DFT results

cobalt indium boride Co21In2B6 (space group #225) | r2SCAN meta-GGA | bulk elastic modulus: 202 GPa
iron titanium oxide Fe2TiO4 (space group #15) | r²SCAN+U | maximum local magnetic moment: 3.40 μ_B | saturation magnetization: 0.00 T | E(lowest non-FM order) − E(FM): -35 meV per magnetic atom; vs experimental value: Fe2TiO4 (phase not stated): ordered moment 4.2 μB (for Fe, 4.2 K); Fe2TiO4 (ulvöspinel, Fd-3m): saturation moment per atom 0.029 μB (in a saturating field, approximate; weak net moment of a nominal antiferromagnet)
2H delafossite CuCrO2 | r²SCAN+U | bulk elastic modulus: 170 GPa; vs experimental value: CuCrO2 (R-3m): bulk modulus 156.7 GPa (powder, high-pressure X-ray diffraction)
columbite-type MgNb2O6 | HSE06 hybrid DFT | total magnetic moment per atom: 0.00 μB per atom
NaSi2N3 (space group #36) | r2SCAN meta-GGA | bulk elastic modulus: 200 GPa
CaSc4O6 (space group C2/m), (10-1) surface | r2SCAN meta-GGA | work function: 2.24 eV
W2B (space group I4/m) | PBEsol+DMFT at 600 K with a fixed double counting | magnetic-ion share of the DMFT DOS at the gap edge where that share is smaller (0 if gapless or if a wide band sets the gap): 0.00 %
cubic Y2O3 (space group #206) | r2SCAN meta-GGA | total magnetic moment per atom: 0.00 μB per atom
AgSbTe (space group #62) | r²SCAN+rVV10 | bulk elastic modulus: 41 GPa
hafnium zirconium cobalt boride HfZrCo4B4 (space group #123), (103) slab, spin-unpolarized | r2SCAN meta-GGA | E_surf: 2.81 J/m²
Mg2PN3 (space group Cmc21) | diffusion Monte Carlo on cohesion (with LDA's fixed nodes, against r²SCAN) | change in cohesive energy on going from DFT to diffusion QMC: -0.02 eV per atom
Mn-Co-In compound Mn2CoIn (space group #44) | r2SCAN meta-GGA | total magnetic moment per atom: 0.00 μB per atom; vs experimental value: Mn2CoIn (F-43m): saturation moment per atom 0.475 μB (polycrystal, 5 K, SQUID)